Simulation summary

Ti₂MnPt₂CoAl₂ (No. 115)
functional: N12
calculated band gap: 0.00 eV

ScGa₃N₄ (No. 215), in the ScAl₃N₄ lattice
functional: DFT-HSE06
calculated band gap: 4.09 eV

KBa₂O₆I (No. 225)
functional: BEEF-vdW
calculated band gap: 2.87 eV

Ba₂CdS₃ (No. 62), applied [100]–[001] shear of +3.6%
functional: HSE06@PBE
calculated band gap: 3.03 eV

C₉H₆FNO₃Te (No. 2)
functional: HSE12s
calculated band gap: 2.58 eV

β-GeS₂
functional: r2SCAN+rVV10
calculated band gap: 2.72 eV
observed: GeS2 (phase not stated): band gap = 3.4 eV

Ca₆HfS₈ (No. 225), under uniaxial strain of -1.5% in the [111] direction
functional: SOGGA11-X
calculated band gap: 5.04 eV

Hf₂SnGeO₈ (No. 59)
functional: TPSS
calculated band gap: 2.31 eV

U2OsC2 (I4/mmm)
functional: DFT (LDA)
calculated band gap: 0.00 eV

MoReSe4, sheet, +0.5% uniaxial strain along a shortest lattice vector
functional: DFT-r2SCAN
calculated band gap: 0.00 eV

HfPdFeGa (No. 119), applied [001]–[110] shear of +2.4%
functional: DFT-HSE06
calculated band gap: 0.00 eV

C₁₈H₁₀Cl₂N₂O₄ (No. 14)
functional: PBEsol+D3(BJ)
calculated band gap: 0.00 eV

Co₆CuAg (No. 25), 10 GPa
functional: DFT-HSE06
calculated band gap: 0.00 eV

ZrTiO₄ (No. 119)
functional: evGW@r2SCAN
calculated band gap: 4.86 eV
observed: ZrTiO4 (alloy, Pbcn): band gap = 3.65 eV (diffuse reflectance at room temperature)

ZnSeO₄ (No. 88)
functional: DFT-PBEsol
remark: doubtful: it relaxed to a cell whose proportions differ from the given one's by over 8%
calculated band gap: 2.41 eV

Au₅Pd₂Zn (No. 139)
functional: optPBE-vdW
calculated band gap: 0.00 eV